Q: What does PBE give for a slab model of the (0001) surface of copper (about 15 Å thick, with Au for the outermost Cu)?
A: The mean NN distance is 2.564 Å, the height difference Δz between the highest and lowest atoms is 13.28 Å and the nearest-neighbour separation between a substitutional atom and the host film is 2.881 Å.

Q: What does PBE give for PdNiGeSi in P2₁/m?
A: The formation energy is -0.43 eV atom⁻¹.

Task: estimate the PBEsol result for substitutional Ba on the La site (Ba_La) in LaAlTe₃ in I4̄m2 (1 in 5).
Answer: lattice parameter along the a axis 4.422 Å, length of lattice vector c 18.92 Å, average bond length at the dopant site (6 nearest neighbors) 3.316 Å and per-atom volume change ΔV/V0 2.407 %

Q: What does optB88-vdW give for the (010) surface of Ga2AlAs3 in Imm2 (18.3 Å film) (remark: doubtful: it includes the strain energy of another functional's geometry)?
A: The E_surf is 0.72 J m⁻².

Task: estimate the PET-MAD-S 1.6 (machine-learned potential) result for SnSi2CGe2 in P3m1.
Answer: shear modulus (VRH average) 54.54 GPa, E_Hill 135.2 GPa, elastic tensor component C11 167.0 GPa, elastic tensor component C12 51.70 GPa, elastic tensor component C13 37.78 GPa and elastic tensor component C33 190.0 GPa

Task: estimate the PBE result for Zr₃Ag₃Sn₂ in P4mm.
Answer: average DOS within approximately ±0.4 eV of the Fermi level 0.450 states/eV per atom

Task: estimate the PBE result for the (001) surface of alpha-lead fluoride in Pnma (7.8 Å film).
Answer: mean NN distance 2.378 Å, film thickness (nucleus to nucleus) 6.006 Å and minimum atomic pair distance r_min 2.273 Å

Q: What does PBE give for the (11-20) surface of ZrTiN2 in P-6m2 (9.1 Å film) (remark: doubtful: it includes the strain energy of another functional's geometry)?
A: The E_surf is 2.46 J m⁻².

Task: estimate the optB86b-vdW result for Cd2Bi2O4BrCl in Pm.
Answer: hole effective mass (harmonic mean over directions) 2.250 mₑ

Task: estimate the HSE06 result for a neutral missing Sb atom (V_Sb) (next to 1 Ga and 3 In) in InGa₂Sb₃ in P3m1 (24-atom cell).
Answer: calculated gap between the highest occupied and lowest unoccupied levels 0.000 eV

Q: What does LDA give for Li₂CaAg₃ in P3̄m1?
A: The V/N is 18.0 A^3/atom.

Q: What does RPBE+D3 give for an atomically thin sheet of antimony trisulfide in C2/m (2 layers)?
A: The electron affinity is 4.58 eV.

Task: estimate the PBE result for a neutral missing La atom (V_La) in hexagonal lanthanum chloride in P6₃/m (24-atom cell).
Answer: total spin magnetic moment of the cell 3 μB and maximum local spin moment 0.367 μB

Q: What does LDA give for α-LiAlO2 in R-3m?
A: The calculated largest spacing between adjacent energy levels near the Fermi level is 6.787 eV and the calculated gap between the highest occupied and lowest unoccupied levels is 6.787 eV.

Q: What does PBE+D3(BJ) give for Ta substituting for Hf (site 3 of 3) in Hf3ZrS3Se5 in P3m1 (1 in 9)?
A: The lattice parameter along the a axis is 3.648 Å, the length of lattice vector c is 23.81 Å, the average bond length at the dopant site (6 nearest neighbors) is 2.552 Å and the per-atom volume change ΔV/V0 is -1.441 %.

Task: estimate the LDA result for Y substituting for La in LaRu3B2 in P6/mmm (16.7% Y).
Answer: average DOS within approximately ±0.4 eV of the Fermi level 0.727 states/eV per atom

Q: What does PBEsol give for a neutral O vacancy in CsIO3 in R3m (35-atom cell)?
A: The calculated largest spacing between adjacent energy levels near the Fermi level is 1.632 eV and the calculated gap between the highest occupied and lowest unoccupied levels is 1.632 eV.
Experimentally, undoped CsIO3 (R3m) has a band gap of 4.2 eV (powder).

Task: estimate the rev-vdW-DF2 result for an atomically thin sheet of 3R-tungsten disulfide (1 layer).
Answer: cleaving energy 0.41 J m⁻²

Task: estimate the PBE+D3(BJ) result for an atomically thin sheet of hafnium ditelluride in P3̄m1 (3 layers).
Answer: E_vac − EF 4.75 eV

Task: estimate the GFN1-xTB (tight binding) result for SiGe₇ in P4̄3m.
Answer: polycrystalline shear wave velocity 2.750 km/s and Debye temperature derived from elastic moduli 316.2 K

Q: What does PBE give for substitutional Bi on the Sn site (Bi_Sn) (site 3 of 3) in SiSn in Imm2 (under -1.2% of biaxial strain in the (001) plane, 6.67% Bi)?
A: The lattice parameter along the a axis is 4.197 Å, the unit-cell parameter b is 4.246 Å, the length of lattice vector c is 18.61 Å, the average bond length at the dopant site (4 nearest neighbors) is 2.827 Å and the per-atom volume change ΔV/V0 is 0.892 %.

Q: What does PBEsol give for the (110) surface of Ag₂Cu₂Al in I4mm (8.4 Å film)?
A: The mean NN distance is 2.532 Å, the film thickness (nucleus to nucleus) is 6.521 Å and the minimum atomic pair distance r_min is 2.441 Å.

Q: What does PBE give for Sb substituting for Si (site 3 of 4) in SiO2 in P1 (1 in 8)?
A: The calculated largest spacing between adjacent energy levels near the Fermi level is 3.378 eV and the calculated gap between the highest occupied and lowest unoccupied levels is 0.670 eV.
Experimentally, undoped SiO2 (phase not stated) has a band gap of 9.0 eV (300 K).

Q: What does LDA give for substitutional Si on the Al site (Si_Al) (next to 3 Ag, 6 Al, 1 Ni and 1 Pt) in PtNiAg₂Al₆ in Cm (8.33% Si)?
A: The lattice parameter along the a axis is 12.45 Å, the unit-cell parameter b is 4.220 Å, the length of lattice vector c is 7.293 Å, the average bond length at the dopant site (11 nearest neighbors) is 2.822 Å and the per-atom volume change ΔV/V0 is -0.365 %.

Q: What does PBEsol give for the (100) surface of CsCNS in Pnma (7.9 Å film)?
A: The electron affinity is 1.30 eV.

Q: What does LDA give for the (111) surface of Co3Fe in Pm-3m (4.0 Å film)?
A: The E_vac − EF is 3.92 eV.

Q: What does PBEsol give for substitutional F on the O site (F_O) (3-fold site) in titanium dioxide in Pnma (6.25% F)?
A: The lattice parameter along the a axis is 5.970 Å, the unit-cell parameter b is 3.806 Å, the length of lattice vector c is 8.855 Å, the average bond length at the dopant site (3 nearest neighbors) is 2.069 Å and the per-atom volume change ΔV/V0 is 2.003 %.

Q: What does PBEsol give for the (112̄0) surface of CoCu in P6̄m2 (6.1 Å film)?
A: The E_surf is 2.33 J m⁻².

Q: What does r²SCAN give for substitutional Mg on the In site (Mg_In) (site 2 of 5) in In₅GaN₆ in P3m1 (1 in 15)?
A: The calculated largest spacing between adjacent energy levels near the Fermi level is 0.334 eV and the calculated gap between the highest occupied and lowest unoccupied levels is 0.000 eV.

Q: What does r²SCAN+rVV10 give for an atomically thin sheet of arsenic triselenide in C2/m (1 layer)?
A: The electron affinity is 4.34 eV.

Q: What does PBEsol give for substitutional Ge on the N site (Ge_N) (site 1 of 4) in YGa₃N₄ in P3m1 (6.25% Ge)?
A: The lattice parameter along the a axis is 3.312 Å, the length of lattice vector c is 11.19 Å, the average bond length at the dopant site (4 nearest neighbors) is 2.487 Å and the per-atom volume change ΔV/V0 is 3.327 %.

Task: estimate the PBEsol result for the (100) surface of FeSbAs in Pmn21 (7.5 Å film) (remark: doubtful).
Answer: average DOS within approximately ±0.2 eV of the Fermi level 0.860 states/eV per atom